DFT results

compound, space group, system, theory, remark, result, experiment
NbP, "Fm-3m, #225", -, PBEsol, -, formation energy from the elements -0.7 eV atom⁻¹, -
Mn2PI, "P3m1, #156", -, PET-OMat-S (machine-learned potential), not the ground state; doubtful: it relaxed to a cell whose proportions differ from the given one's by over 8%, V/N 26 Å3/atom, -
FeCoB2, "P2_1/m, #11", +3% axial strain in the [100] direction, LDA, -, net magnetic moment μ 0.3 μB/atom, -
NaNbCl6, -, "nanosheet, biaxial in-plane strain ε = +3%", PBEsol, -, lowest optical-branch frequency at the BZ center (negative for an imaginary mode) 19.04 cm-1, -
TiNbN2, P-6m2, on the lattice of TiMoN2, LDA, -, N(E) within ~0.2 eV of EF 0.569 states/eV per atom; average Fermi velocity 2.611 10⁵ m/s, -
Fe3Si, "Pm-3m, #221", -, PBEsol, -, V/N 11 Å3/atom, Fe3Si (Fm-3m): volume = 11.34 Å³/atom (diffraction)
GeSb2Se2Te2, -, sheet, PBE+rVV10L, -, calculated minimum direct energy gap 0.795 eV, -
AlGa3SbP3, R3m, -, PBEsol, -, lowest optical-branch frequency at the BZ center (negative for an imaginary mode) 75.84 cm-1, -
MnPTe3, C2, -, rev-vdW-DF2, -, average first-shell bond length around the Te site 2.564 Å, -
HfCuAl, "F-43m, #216", -, PET-OMat-S (machine-learned potential), -, V/N 18 Å3/atom, -
GeSi2, "P3m1, #156", "uniaxial ε_[0001] = +2%, ε⊥ = 0", r2SCAN, -, harmonic average of the effective mass of holes over crystal directions 0.174 m_e; strain energy 4.909 meV/atom; longitudinal stress in uniaxial tension (+) or compression (−) 3.705 GPa, -
FeSi, Pm-3m, -, PBE, -, V/N 11 Å3/atom, -